Simulation summary

- Ca₂AlTaO₆ (I4/m, #87), uniaxial [100] strain of -3%: LDA lattice constant c 7.728 Å, volumetric mass density 6.008 g cm⁻³, mean NN distance 1.978 Å, shortest Al–neighbor distance in the first coordination shell 1.852 Å, longest Al–X distance (X = first-shell neighbor) 1.893 Å, strain averaged over the two transverse directions 0.772 %
- Sn₂S₃Se (P3m1, #156), biaxially strained by -1% in the (0001) plane: LDA calculated band gap 0.6 eV
- EuAl₂Si₂ (P3̄m1, #164), under uniaxial strain of +1.5% in the [0001] direction, other dimensions fixed: GGA-PBE mean NN distance 2.634 Å, shortest Al–neighbor distance in the first coordination shell 2.525 Å, longest Al–X distance (X = first-shell neighbor) 2.601 Å
- NiO (R-3m), +3% biaxial strain in the (0001) plane: PBE+rVV10L+U maximum spin magnetic moment on a single atom 1.743 Bohr magnetons; vs measured: unstrained NiO (rhombohedral, R-3m): ordered moment 2 μB (for Ni, neutron diffraction)
- FeSe₂ (P3̄m1, #164): PBE+D3(BJ) (remark: not the ground state) enthalpy of formation -0.3 eV atom⁻¹; vs measured: FeSe2 (Pnnm): formation enthalpy -108.7 kJ/mol (298 K)
- MoTa₂VO₈ (Cm, #8), biaxially strained by -1% in the (001) plane: revPBE net magnetization 0.2 μ_B/atom
- alpha-Si₃N₄: GGA-PBEsol atomic volume 11 Å3/atom; vs measured: volume 10.49 Å³/atom (diffraction)
- Ga₄NPAs₂ (R3m, #160): PET-OMat-S (machine-learned potential) atomic volume 20 Å3/atom
- PdRuSi2 (P21/m): MS2 calculated band gap 0.0 eV
- YPtBi (F4̄3m, #216), uniaxial [111] strain of +2%: RPBE energy difference ΔE with respect to the unstrained lattice 2.934 meV/atom, longitudinal stress in uniaxial tension (+) or compression (−) 1.931 GPa
- CaCNSb (R3m, #160), at 0.5 GPa: GGA-PBEsol lowest Γ-point phonon frequency excluding acoustic modes (imaginary reported as negative) 67.44 cm^-1
- cubic PbZrO3 (Pm-3m): GGA-PBEsol atomic volume 14 Å3/atom; vs measured: PbZrO3 (Pbam): volume 14.25 Å³/atom (300 K, diffraction)